First-principles data

In the lab, AlN (F-43m) shows a highest zone-centre phonon of 646 cm⁻¹ (film, infrared spectroscopic ellipsometry).
Q: What does vdW-DF-cx give for AlN (remark: without LO-TO splitting)?
A: The top optical phonon is 715 cm-1.